First-principles data

Within r2SCAN, CdHgZn2S4 (space group I-42m, No. 121) (remark: without LO-TO splitting) is found to have a highest zone-center phonon frequency of 313 cm⁻¹. In experiments on unstrained CuGeO3 (orthorhombic, Pmma), the highest zone-centre phonon is 880 cm⁻¹ (powder, 300 K, FT-Raman spectroscopy). orthorhombic CuGeO3 (+0.5% biaxial strain in the (001) plane) was studied in rVV10 (remark: not the ground state; without LO-TO splitting), where its highest zone-center phonon frequency equals 783 cm⁻¹. Within PET-MAD-S 1.6 (machine-learned potential), In3Ga2AsP4 (space group R3m, No. 160) (remark: without LO-TO splitting) is found to have a highest zone-center phonon frequency of 367 cm⁻¹. α-Zn2V2O7 (space group C2/c) (+3% biaxial strain in the (001) plane) was studied in r2SCAN (remark: without LO-TO splitting), where its highest zone-center phonon frequency equals 966 cm⁻¹. Within PBEsol, Cd3Zn4S6Se (space group R3m, No. 160) (remark: without LO-TO splitting) is found to have a highest zone-center phonon frequency of 337 cm⁻¹. RhAg2CuAl4 (space group P3m1, No. 156) was studied in SevenNet-0 (machine-learned potential) (remark: without LO-TO splitting), where its highest zone-center phonon frequency equals 329 cm⁻¹. Within PET-OMat-S (machine-learned potential), ordered Mg0.25Cd0.75S (space group P-43m, No. 215) (-1.6% biaxial strain in the (001) plane) (remark: without LO-TO splitting) is found to have a highest zone-center phonon frequency of 325 cm⁻¹. In4PBi2Sb (space group P-4m2, No. 115) was studied in HSE06 (remark: without LO-TO splitting), where its highest zone-center phonon frequency equals 267 cm⁻¹. In experiments on MoSSe (P3m1), the highest zone-centre phonon is 442 cm⁻¹ (film, 1 layer, 10 K, Raman). Within GFN1-xTB (tight binding), MoSSe (space group Cm, No. 8) (+2.25% biaxial strain in the (100) plane) (remark: doubtful: it relaxed to a cell whose proportions differ from the given one's by over 8%; without LO-TO splitting) is found to have a highest zone-center phonon frequency of 358 cm⁻¹. FeGa2Si (space group P63/mmc, No. 194) was studied in PET-OMat-S (machine-learned potential) (remark: without LO-TO splitting), where its highest zone-center phonon frequency equals 363 cm⁻¹. Ge3Si2C (space group P3m1, No. 156) (-0.5% biaxial strain in the (10-10) plane) was studied in PBEsol (remark: without LO-TO splitting), where its highest zone-center phonon frequency equals 745 cm⁻¹. HfIr3 (space group Pm-3m) was studied in PET-OMat-S (machine-learned potential) (remark: without LO-TO splitting), where its highest zone-center phonon frequency equals 170 cm⁻¹. Within GFN1-xTB (tight binding), PbTe2 (space group I4/mcm) (+4.5% shear strain between [110] and [001]) (remark: without LO-TO splitting) is found to have a highest zone-center phonon frequency of 225 cm⁻¹. Within PBEsol, LiCd2AlO4 (space group I-42m, No. 121) (remark: without LO-TO splitting) is found to have a highest zone-center phonon frequency of 675 cm⁻¹. Within rVV10, 2H-WTe2 (space group P63/mmc) (remark: without LO-TO splitting) is found to have a highest zone-center phonon frequency of 231 cm⁻¹. Within MACE-MPA-0+D3(BJ) (machine-learned potential), AlInSi2S6 (space group Cm) (remark: without LO-TO splitting) is found to have a highest zone-center phonon frequency of 500 cm⁻¹. Ga4PAsSb2 (space group Pmm2, No. 25) was studied in r2SCAN (remark: without LO-TO splitting), where its highest zone-center phonon frequency equals 329 cm⁻¹. SrGaAlTeSe3 (space group Aem2, No. 39) (on the lattice of SrInAlTeSe3) was studied in PBEsol (remark: without LO-TO splitting), where its highest zone-center phonon frequency equals 370 cm⁻¹. CaScZn4 (space group Pmmm, No. 47) (+2% biaxial strain in the (001) plane, other dimensions held) was studied in HSE06 (remark: without LO-TO splitting), where its highest zone-center phonon frequency equals 208 cm⁻¹. Within r2SCAN+D3(BJ), SnTeHBr (space group R3m, No. 160) (remark: without LO-TO splitting) is found to have a highest zone-center phonon frequency of 832 cm⁻¹. Within PBEsol, ScCoFeGe2 (space group I-4m2) (-2.25% biaxial strain in the (001) plane) (remark: without LO-TO splitting) is found to have a highest zone-center phonon frequency of 349 cm⁻¹. Within PBEsol, Zr6CoIn2 (space group P-62m) (remark: without LO-TO splitting) is found to have a highest zone-center phonon frequency of 208 cm⁻¹. Ta2WZrC4 (space group Cmmm, No. 65) was studied in MACE-MPA-0 (machine-learned potential) (remark: without LO-TO splitting), where its highest zone-center phonon frequency equals 666 cm⁻¹. AgCuZnSiSe4 (space group I-4, No. 82) (-0.5% biaxial strain in the (100) plane) was studied in PET-MAD-S 1.6 (machine-learned potential) (remark: without LO-TO splitting), where its highest zone-center phonon frequency equals 391 cm⁻¹. As measured, ZrS2 (P-3m1) has a highest zone-centre phonon of 335 cm⁻¹ (Raman at room temperature). ZrS2 (space group Fd-3m, No. 227) was studied in PBEsol (remark: without LO-TO splitting), where its highest zone-center phonon frequency equals 328 cm⁻¹. Hf4C2AsTe (space group P-6m2, No. 187) was studied in PBEsol (remark: without LO-TO splitting), where its highest zone-center phonon frequency equals 550 cm⁻¹. Within PBEsol, InGa3AlSb5 (space group R3m, No. 160) (+2% biaxial strain in the (0001) plane) (remark: without LO-TO splitting) is found to have a highest zone-center phonon frequency of 309 cm⁻¹. Within PBEsol, Ga4P2AsSb (space group P3m1, No. 156) (+1% uniaxial strain along [1-100]) (remark: without LO-TO splitting) is found to have a highest zone-center phonon frequency of 358 cm⁻¹. cubic CaTiO3 (space group Pm-3m) was studied in HISS (remark: without LO-TO splitting), where its highest zone-center phonon frequency equals 606 cm⁻¹. Within HSE06, Cu3VO3Te (space group R3m, No. 160) (remark: without LO-TO splitting) is found to have a highest zone-center phonon frequency of 789 cm⁻¹. As measured, Ge3N4 (Fd-3m) has a highest zone-centre phonon of 856 cm⁻¹ (powder, Raman spectroscopy). Ge3N4 (space group I-43d, No. 220) was studied in PBEsol (remark: without LO-TO splitting), where its highest zone-center phonon frequency equals 834 cm⁻¹. Within PBEsol, ordered Sn0.25Ge1.75C (space group P3m1, No. 156) (+0.5% uniaxial strain along [11-20]) (remark: without LO-TO splitting) is found to have a highest zone-center phonon frequency of 662 cm⁻¹.